We ran PBE on YMgNiAl3 (Cmcm) and found that its volumetric mass density is 3.83 g cm⁻³, its signed distance to the hull of all other phases (positive above) is -3 meV/atom, its cohesive energy is 3.96 eV/atom and its DOS at EF is 0.34 per eV per atom.
When tetragonal V5Cs2O13 (I4mm) is calculated with HSE06, the calculated Eg is 2.45 eV.
We ran r2SCAN on monoclinic Co6Ge (C2/m) and found that its volumetric mass density is 8.98 g cm⁻³, its cohesive energy is 4.59 eV/atom and its DOS at EF is 0.861 per eV per atom.
When tetragonal rubidium superoxide is calculated with r2SCAN, the volume per atom is 20.2 Å3/atom. In experiments on it, the volume is 21.23 Å³/atom (diffraction).